With r2SCAN, we obtain for CsScI4 [Cmmm] (remark: doubtful) a hole mass (harmonic mean over directions) of 0.920 m_e. Calculations on an isolated sheet of ZrHfS2Se2 (under an in-plane biaxial strain of +1%) with PBEsol yield an ionization energy of 5.90 eV. Calculations on TiHfSr2O6 [Amm2] (+2.4% strain along [100], no Poisson relaxation) with PBEsol (remark: doubtful) yield a hole mass (harmonic mean over directions) of 1.501 m_e. As measured, NbC (Fm-3m) has a volume of 11.16 Å³/atom (diffraction). With PBE, we obtain for B1 NbC a volume of 11.3 Å³/atom. With PET-OMat-S (machine-learned potential), we obtain for Ga2NAs [Pm] a volume of 17.2 Å³/atom. In the lab, ZnSe (F-43m) shows a shear modulus of 29.1 GPa, a Young's modulus of 70.97 GPa, a C11 of 81 GPa (298 K), a C12 of 50.6 GPa (295 K, ultrasonic pulse echo) and a C44 of 44.1 GPa (cubic ZnS structure). Calculations on zinc-blende ZnSe with MACE-MPA-0 (machine-learned potential) yield a shear modulus (Hill average) of 26.41 GPa, a Young's modulus (Hill average) of 68.74 GPa, an elastic constant C11 of 78.51 GPa, an elastic constant C12 of 47.25 GPa and an elastic constant C44 of 37.53 GPa. With rVV10, we obtain for GeScInS4 [R3m] a density of 3.774 g/cm³, a mean distance to the nearest neighbour of 2.551 Å, a lattice constant a of 3.781 Å, a lattice constant c of 38.45 Å and a mean distance from the In site to its 3 nearest neighbours of 2.520 Å. With PBEsol, we obtain for ordered Sn0.25Si0.75 [Fmm2] a volume of 24.5 Å³/atom. With PBEsol, we obtain for Ba2PbTi3O9 [Cmm2] a hole mass (harmonic mean over directions) of 0.818 m_e. With r2SCAN, we obtain for ordered AlP0.4As0.6 [Imm2] (using the Ga5P2As3 cell parameters) a mean distance to the nearest neighbour of 2.397 Å and a mean distance from the Al site to its 4 nearest neighbours of 2.417 Å. Calculations on Al2PAs [R-3m] with PBEsol yield a lowest optical phonon at the zone centre (negative if imaginary) of 141.1 cm⁻¹. With PBE, we obtain for ZrSnPb2O6 [P4/mmm] a hole mass (harmonic mean over directions) of 1.715 m_e. Calculations on SnMg2GeN4 [Pc] (uniaxial strain ∥ [001]: +1%) with PBEsol yield a longest distance from Mg to its first shell of neighbours of 2.126 Å and a mean transverse strain of -0.280 %. Calculations on WMoN2 [Cm] with LDA yield a formation energy of -0.75 eV/atom. With r2SCAN, we obtain for L12 Cu3Ag [Pm-3m] (-2% biaxial strain in the (001) plane) a density of 9.693 g/cm³, a mean distance to the nearest neighbour of 2.585 Å, a shortest distance from Cu to its first shell of neighbours of 2.585 Å, a longest distance from Cu to its first shell of neighbours of 2.646 Å and a strain normal to the (001) plane of 2.619 %. With TASK, we obtain for Sn2TiGeO8 [Cmm2] a hole mass (harmonic mean over directions) of 1.432 m_e. Calculations on ordered Ge0.5Si0.5O2 [I-4] with PBEsol yield a lattice constant a of 4.974 Å, a lattice constant c of 7.457 Å, a density of 2.966 g/cm³, a shortest distance from Si to its first shell of neighbours of 1.641 Å and a longest distance from Si to its first shell of neighbours of 1.641 Å. Measurements on unstrained GeO2 (P42/mnm) find a volume of 9.20 Å³/atom (diffraction). With WC, we obtain for rutile GeO2 (uniaxial strain ∥ [100]: +0.8%) a volume of 9.7 Å³/atom. Calculations on ZrHfCN [R3m] ((0001) biaxial strain, ε = -2.25%) with r2SCAN+rVV10 yield a density of states within about 0.2 eV of the Fermi level of 0.229 states/eV per atom and a mean Fermi velocity of 8.851 10⁵ m/s. Calculations on LaBiO3 [R3c] (5 GPa) with r2SCAN+rVV10 yield a bulk modulus of 106 GPa. Experiment gives Cu (Fm-3m) a shear modulus of 46 GPa (298 K, annealed), a Young's modulus of 120 GPa (hard drawn), a C11 of 169 GPa (cubic, single crystal, 298 K, adiabatic), a C12 of 121.4 GPa (fcc) and a C44 of 75.4 GPa (fcc). Calculations on Cu [Fm-3m] with EAM (force field) yield a shear modulus (Hill average) of 47.97 GPa, a Young's modulus (Hill average) of 129.0 GPa, an elastic constant C11 of 170.0 GPa, an elastic constant C12 of 121.8 GPa and an elastic constant C44 of 75.82 GPa. With PBEsol, we obtain for ordered ZnS0.625Se0.375 [P3m1] (uniaxial strain ∥ [1-100]: -2%) a mean electron effective mass of 0.14 m_e. Calculations on Y2SiGeO7 [Cm] (uniaxial strain ∥ [010]: -3%) with MACE-MPA-0 (machine-learned potential) yield a volume of 13.8 Å³/atom. With r2SCAN, we obtain for PdPtFe2 [P4/mmm] (non-spin-polarized) a density of states within about 0.4 eV of the Fermi level of 1.996 states/eV per atom.